First-principles data

## Al3Ni2 (space group #166), uniaxial [0001] strain of +2%
EAM (force field) results
volume: 13.7 Å³/atom

## CsI (space group Fm-3m), +1.5% biaxial strain in the (001) plane
PBE+D3(BJ) results
volume: 59.1 Å³/atom
experimental value: unstrained CsI (Pm-3m): volume 47.62 Å³/atom (diffraction)

## TiSi2O6 (space group #5), under biaxial strain of +2% in the (100) plane
rigid-ion Morse (force field) results
volume: 14.8 Å³/atom

## zinc blende gallium mononitride (space group #216)
DFT-PBEsol results
volume: 11.4 Å³/atom
experimental value: GaN (P63mc): volume 11.52 Å³/atom (diffraction)

## KBC7 (space group #38)
PET-OMAD-S (machine-learned potential) results
volume: 13.0 Å³/atom

## ordered Al0.25Ga0.75Sb (space group #215), uniaxial [111] strain of +2.4%
DFT-PBE results
volume: 30.6 Å³/atom

## Y2HfTiO7 (space group Cm), -3% biaxial strain in the (010) plane
SevenNet-l3i5+D3(BJ) (machine-learned potential) results
volume: 15.3 Å³/atom

## Co2AlNi (space group #187)
MACE-MPA-0 (machine-learned potential) results
volume: 11.6 Å³/atom

## Mg3GaAs (space group #221)
PET-MAD-S 1.6 (machine-learned potential) results
volume: 24.8 Å³/atom

## Ga2Al3P2As3 (space group #160), uniaxial [1-100] strain of +3%
GFN1-xTB (tight binding) results
volume: 22.5 Å³/atom

## Ti2CS2 (space group #139), pressure: 6 GPa
PBEsol+D3(BJ)-ATM results
volume: 14.4 Å³/atom

## In2GaAlN4 (space group #8)
GFN1-xTB (tight binding) results
volume: 14.8 Å³/atom